{"formula": "tetragonal As2 Pb1 Zn1", "sg": "I4̄2d, No. 122", "xc": "PET-OMat-S (machine-learned potential)", "mean atomic volume [Å³ per atom]": 28}
{"formula": "Bi2O3", "sg": "R-3c", "xc": "vdW-DF2", "mean atomic volume [Å³ per atom]": 18, "measured": "Bi2O3 (P-421c): volume 16.91 Å³/atom (diffraction)"}
{"formula": "Ba2Cu", "sg": "P-3m1", "xc": "HISS+SOC", "mean atomic volume [Å³ per atom]": 51}
{"formula": "tetragonal Mg1 Te2 Zn1", "sg": "P4̄m2, No. 115", "case": "under uniaxial strain of -2.4% in the [001] direction", "xc": "r2SCAN meta-GGA", "mean atomic volume [Å³ per atom]": 31}
{"formula": "rhombohedral Cl6 K2 Rb1 Sc1", "sg": "R3̄, No. 148", "case": "under uniaxial strain of +1% in the [112̄0] direction", "xc": "MACE-MPA-0 (machine-learned potential)", "mean atomic volume [Å³ per atom]": 33}
{"formula": "rhombohedral Lu1 Na1 S2", "sg": "R3̄m, No. 166", "xc": "PET-MAD-S 1.6 (machine-learned potential)", "mean atomic volume [Å³ per atom]": 22, "measured": "volume 21.49 Å³/atom (293 K, diffraction)"}
{"formula": "monoclinic Co1 Cu1 Mg2 Zn2", "sg": "C2/m, No. 12", "xc": "optB86b-vdW", "mean atomic volume [Å³ per atom]": 15}
{"formula": "Bi2SbAsSe2Te4", "sg": "Pm", "xc": "PET-OMAD-S+D3(BJ) (machine-learned potential)", "mean atomic volume [Å³ per atom]": 28}
{"formula": "cubic Cs1 Na2 Sb1", "sg": "Fm3̄m, No. 225", "xc": "SCAN", "mean atomic volume [Å³ per atom]": 33}
{"formula": "monoclinic Cd1 Mg1 S2 Se2 Zn2", "sg": "C2, No. 5", "xc": "HSE06 hybrid DFT", "mean atomic volume [Å³ per atom]": 24}
{"formula": "orthorhombic Ba4 Se1 Te3", "sg": "Pmmm, No. 47", "xc": "MACE-MPA-0 (machine-learned potential)", "mean atomic volume [Å³ per atom]": 43}
{"formula": "wurtzite CdS", "sg": "P6₃mc, No. 186", "case": "under uniaxial strain of -2% in the [0001] direction", "xc": "r2SCAN meta-GGA", "mean atomic volume [Å³ per atom]": 25, "measured": "unstrained CdS (P63mc): volume 25.12 Å³/atom (diffraction)"}
{"formula": "tetragonal Al1 P1", "sg": "P4₂/mnm, No. 136", "case": "under uniaxial strain of +1.5% in the [001] direction", "xc": "r2SCAN meta-GGA", "mean atomic volume [Å³ per atom]": 22}
{"formula": "tetragonal Ni5 Pt1", "sg": "P4/mmm, No. 123", "xc": "r2SCAN meta-GGA", "mean atomic volume [Å³ per atom]": 11}
{"formula": "ZrSnSSe3", "sg": "Cm", "xc": "rVV10", "mean atomic volume [Å³ per atom]": 26}
{"formula": "MnCoPtNi", "sg": "Pmmm", "case": "+0.75% biaxial strain in the (001) plane", "xc": "HSE06 hybrid DFT", "mean atomic volume [Å³ per atom]": 14}
{"formula": "Ag3Cd2BiO6", "sg": "C2/m", "xc": "HSE06 hybrid DFT", "mean atomic volume [Å³ per atom]": 16}
{"formula": "VCo", "sg": "Cmmm", "xc": "MACE-MPA-0 (machine-learned potential)", "mean atomic volume [Å³ per atom]": 12}
{"formula": "hexagonal Cr1 Ge2", "sg": "P6₂22, No. 180", "xc": "SevenNet-l3i5 (machine-learned potential)", "mean atomic volume [Å³ per atom]": 14}
{"formula": "Cu2AlInSe4", "sg": "I-4", "xc": "SG4", "mean atomic volume [Å³ per atom]": 23}
{"formula": "Ag4Cu2Ga", "sg": "I4/mmm", "xc": "DFT (PBEsol)", "mean atomic volume [Å³ per atom]": 16}
{"formula": "monoclinic Ag2 O7 P2", "sg": "C2/m, No. 12", "xc": "r²SCAN+rVV10", "mean atomic volume [Å³ per atom]": 12}
{"formula": "HfVNi2Ge4", "sg": "P4mm", "xc": "HSE06 hybrid DFT", "remark": "doubtful", "mean atomic volume [Å³ per atom]": 15}
{"formula": "trigonal B1 Cd1 Pt2", "sg": "P3̄m1, No. 164", "xc": "HSE12s", "mean atomic volume [Å³ per atom]": 15}
{"formula": "cubic Rh1 Si1 V6", "sg": "Pm3̄, No. 200", "xc": "HSE06 hybrid DFT", "mean atomic volume [Å³ per atom]": 13}
{"formula": "rhombohedral Al1 Ga3 In1 Sb5", "sg": "R3m, No. 160", "case": "(0001) plane strained biaxially by +1%", "xc": "PET-OMat-S (machine-learned potential)", "mean atomic volume [Å³ per atom]": 32}
{"formula": "Hg2Te2Se3S", "sg": "Cm", "case": "-0.75% biaxial strain in the (001) plane", "xc": "r²SCAN+D3(BJ)", "mean atomic volume [Å³ per atom]": 27}
{"formula": "LaCu4In", "sg": "Cmmm", "xc": "r2SCAN meta-GGA", "mean atomic volume [Å³ per atom]": 17}
{"formula": "triclinic Ag3 Cu1 Se6 Si2", "sg": "P1, No. 1", "case": "at 0.5 gigapascals", "xc": "PET-MAD-S 1.6 (machine-learned potential)", "mean atomic volume [Å³ per atom]": 23}
{"formula": "orthorhombic NiSi", "sg": "Pnma, No. 62", "xc": "HSE06 hybrid DFT", "mean atomic volume [Å³ per atom]": 12, "measured": "volume 12.10 Å³/atom (diffraction)"}
{"formula": "tetragonal Ag1 Ca1 Cu1 Si2", "sg": "I4̄m2, No. 119", "case": "at 1.5 gigapascals", "xc": "HISS", "mean atomic volume [Å³ per atom]": 17}
{"formula": "Cs4SSe", "sg": "P4/mmm", "xc": "DFT (PBEsol)", "mean atomic volume [Å³ per atom]": 45}